MoReTe4 (P-6m2) was studied in DFT-r2SCAN (remark: doubtful: it includes the strain energy of another functional's geometry), where its E_form equals -0.1 eV per atom.
Within DFT-PBE, chalcopyrite InAgSe2 (I-42d) (remark: without LO-TO splitting) is found to have a highest-frequency Γ mode without LO–TO splitting of 192 1/cm. Measurements on it find a highest zone-centre phonon of 219 cm⁻¹ (single crystal, polarised far-infrared reflectivity at room temperature).
Within DFT-r2SCAN, trigonal Mg3Sb2 (-0.75% (0001) biaxial strain) (remark: without LO-TO splitting) is found to have a highest-frequency Γ mode without LO–TO splitting of 254 1/cm.
SnCu2Co (Pmmn) was studied in PET-OMat-S (machine-learned potential), where its E_form equals 0.1 eV per atom.
Within DFT-PBE, CoFeB2 (Pmn2_1) is found to have an E_form of -0.4 eV per atom.
cubic perovskite TaNaO3 was studied in r2SCAN+D3(BJ)-ATM+SOC, where its calculated minimum vertical band gap equals 3.345 eV. Measurements on TaNaO3 (orthorhombic, Pnma) find a band gap of 4.1 eV (direct).
Within DFT-PBE, Nb8C3N5 (Pmmm) (+1.5% (001) biaxial strain) is found to have a lattice parameter a of 3.182 Å, a unit-cell parameter b of 4.492 Å, a lattice constant c of 12.51 Å, a density of 7.890 g cm⁻³, a nearest-neighbor distance averaged over all atoms of 2.210 Å and a shortest Nb–neighbor distance in the first coordination shell of 2.162 Å.
Within revPBE, TaSbO5 (Cmcm) is found to have an average volume per atom of 14 Å3/atom.
Within DFT (LDA), Sn2GeC (P-4m2) (at p = 6 GPa) is found to have an average volume per atom of 20 Å3/atom.
Within DFT (LDA), GaBP2 (R3m) (remark: without LO-TO splitting) is found to have a highest-frequency Γ mode without LO–TO splitting of 737 1/cm.
SnAgNaBaSe4 (C2) (at p = 1 GPa) was studied in PBEsol0, where its calculated minimum vertical band gap equals 2.600 eV.
BaLiAs (P-6m2) (-2.4% (0001) biaxial strain) was studied in RPBE, where its average volume per atom equals 28 Å3/atom.